Simulation summary

formula, symmetry, system, expt., theory, computed energy gap [eV]
Ni₇B₃, "P6₃mc, hexagonal", -, -, r²SCAN, 0.0
Cs₂Hg₃I₈, "Cm, monoclinic", -, -, HSE, 2.6
ordered HgTe₀.₇₅S₀.₂₅, "P4̄3m, cubic", -, -, HSE, 0.0
Sr₂ZnN₂, "I4/mmm, tetragonal", -, -, HSE, 1.7
AcHf₂N₃, "P3̄m1, trigonal", -, -, r²SCAN, 0.0
BaMg₅Sn₂, "Immm, orthorhombic", -, -, r²SCAN, 0.0
Ag₂ZnSiO₄, "Pc, monoclinic", -, -, r2SCANh, 1.9
Y₃Se₄, "C2/m, monoclinic", -, -, r2SCAN+rVV10, 0.0
BaSbTe₃, "P2₁2₁2₁, orthorhombic", -, -, HSE, 0.9
Ba₃NiO₄, "R3c, rhombohedral", -, -, HSE, 3.6
BaSi₂O₅, "Cmce, orthorhombic", -, -, HSE, 5.9
BiTa₇O₁₉, "P6̄c2, hexagonal", -, -, r²SCAN, 3.6
CdSnSe, "Cmme, orthorhombic", -, -, r2SCAN+rVV10, 0.0
ordered MgTe₀.₈S₀.₂, "I4̄m2, tetragonal", start: r²SCAN, -, GW (G₀W₀@r2SCAN), 3.9
GaAlTe2, P-6m2, -, -, HSE, 1.7
spinel MgRh₂O₄, "Fd3̄m, cubic", -, -, r2SCANh, 2.6
WZ InP, -, -, "InP (P63mc): band gap = 1.42 eV (nanostructure, 300 K, photoluminescence)", G0W0 with spin-orbit coupling, 1.5
Ag3AsS4, Pmn21, -, -, HSE, 1.6
TiO₂, "P2₁/m, monoclinic", -, TiO2 (phase not stated): band gap = 3.2 eV (bulk), HSE, 4.0
Zr₂TlN, "P6₃/mmc, hexagonal", -, -, HSE, 0.0
SrPbO2, C2/c, -, -, HSE, 2.2
KAs, "P2₁2₁2₁, orthorhombic", -, -, HSE, 1.3
ZnIn2Te4, I-4, -, "band gap = 1.4 eV (indirect, photoconductivity)", DD-r2SCANH with spin-orbit coupling, 1.6
CuCdGaS₃, "Cm, monoclinic", -, -, HSE, 1.4
Lu₂Si₂O₇, "C2/m, monoclinic", -, "optical gap = 7.15 eV (10 K, exciton peak in synchrotron VUV luminescence excitation)", G0W0 with spin-orbit coupling, 7.5
KNbO(P2O7), P21/c, -, -, HSE, 5.2
Mg2Zr5O12, P-1, -, -, HSE, 5.7
Ba₄In₂Te₂S₅, "P4/mbm, tetragonal", -, -, HSE, 2.9
Tl₃BO₃, "P6₃/m, hexagonal", -, -, HSE, 2.1
Ca₂PBr, "R3̄m, rhombohedral", -, -, HSE, 2.3
Ti₂C, "Fd3̄m, cubic", -, -, r2SCAN+rVV10, 0.0
Hf₆PtC₄, "C2/m, monoclinic", -, -, r2SCAN+rVV10, 0.0